Crystal & Symmetry & Case & Method & Remark & Result \\
\hline
Y2GaS & Cmcm & - & r²SCAN+rVV10 & - & B_0 86 GPa \\
ThZr2 intermetallic & P6/mmm, No. 191 & - & r2SCAN meta-GGA & - & E_f 0.12 eV atom⁻¹ \\
LaAcO2(O2) & C2/m, No. 12 & - & r²SCAN+rVV10 & - & mass per unit volume 7.34 g/cc; signed distance to the hull of all other phases (positive above) 7 meV per atom; cohesive energy (E_coh) 6.38 eV atom⁻¹ \\
Sr16Ca7AlW7SbO48 & P1, No. 1 & - & r²SCANh, of the electrons alone, at long wavelengths & - & refr. index 1.950; optical anisotropy Δn 0.011 \\
Sb2O3(SO4)2 & R32, No. 155 & - & r²SCAN+rVV10 & - & shear modulus μ 43 GPa; E-modulus 100 GPa \\
AgMg6AlSn8(BO3)16 & R-3, No. 148 & - & r2SCAN meta-GGA & - & atomic volume 9.7 Å³/atom \\
BaBAsO5 & P3121 & carriers: electrons & HSE06 with spin-orbit coupling where it matters, at 300 K & - & conduction-band DOS effective mass from HSE06 0.51 m_e \\
Th2Ir2Pt4Ga intermetallic & C2/m, No. 12 & - & r2SCAN meta-GGA & - & calculated band gap E_g 0.00 eV \\
RbAl7O2N6 & Cmc21, No. 36 & - & HSE06 hybrid DFT & - & calculated band gap E_g 4.82 eV \\
FePt4 intermetallic & I4/m, No. 87 & - & r2SCAN meta-GGA & - & E_f -0.19 eV atom⁻¹ \\
bismuth zinc tin oxide (Bi2ZnSnO8) & C2/c, No. 15 & - & r2SCAN meta-GGA & - & shear modulus μ 62 GPa; E-modulus 164 GPa \\
LuHf2O5I & P21/c, No. 14 & - & r2SCAN meta-GGA & - & atomic volume 15.4 Å³/atom \\
sodalite-type Ca4Al6O13 & - & - & a learned potential, on slabs that it relaxed and DFT didn't & - & weighted surface energy ⟨γ⟩ from the Wulff construction (slabs optimised with an ML potential, not with DFT) 1.56 J/m²; fractional contribution of the dominant facet family to the Wulff surface area, using MLFF-relaxed rather than DFT-relaxed slabs 51 %; equilibrium crystal shape (ECS) flatness (slabs relaxed by ML potential, not DFT) 1; elongation of the equilibrium crystal shape from slabs relaxed with a machine-learned potential rather than DFT 1; sphericity of the equilibrium crystal shape from slabs relaxed with a machine-learning potential rather than DFT 0.98 \\
Lu12Zr11PO41N & Cm & pH: 7 & a Pourbaix diagram (r²SCAN, with tabulated energies of ions and oxides) & - & Pourbaix decomposition energy at pH 7 and 1.23 V 0.28 eV atom⁻¹; fraction of atoms, not counting oxygen and hydrogen, that pass into solution or the gas phase at pH 7 and a potential of 1.23 V 48 %; Pilling–Bedworth ratio for the O-containing solids formed at pH 7 and 1.23 V 0.5 \\
yttrium scandium oxide (Y2Sc2O) & P4/mmm, No. 123 & - & r²SCAN+rVV10 & - & mass per unit volume 4.36 g/cc; signed distance to the hull of all other phases (positive above) 74 meV per atom; cohesive energy (E_coh) 5.23 eV atom⁻¹; density of states at the Fermi level 1.02 per eV per atom \\
RhPtSb2 & P-6m2 & - & r2SCAN meta-GGA & - & E_f -0.47 eV atom⁻¹ \\
MoIr5Pt3 intermetallic & R-3m, No. 166 & - & r2SCAN meta-GGA & - & atomic volume 14.7 Å³/atom \\
SnSi2O5 & P21/c, No. 14 & - & r2SCAN meta-GGA & - & B_0 41 GPa \\
Rh2HfSn & P63/mmc & - & r2SCAN meta-GGA & - & shear modulus μ 53 GPa; E-modulus 145 GPa \\
Ba3In3SnB4N4 & P3m1, No. 156 & - & r2SCAN meta-GGA & the magnetic order is undecided & net magnetization 0.06 Bohr magnetons per atom \\
strontium gold sulfide (SrAu2S2) & I41/amd, No. 141 & - & r²SCAN+rVV10 & - & B_0 46 GPa \\
gadolinium gallium oxide (Gd3Ga5O12) & Ia-3d, No. 230 & neutral Ga-site vacancy (V_Ga) & r2SCAN meta-GGA & - & total magnetic moment change ΔM upon vacancy formation 1 μ_B \\
Gd16MnSi7O40 & P1, No. 1 & - & r2SCAN meta-GGA & - & calculated band gap E_g 1.27 eV \\
Zr3SbO8(21-1) slab & P1, No. 1 & - & r2SCAN meta-GGA & - & E_surf 0.91 J/m² \\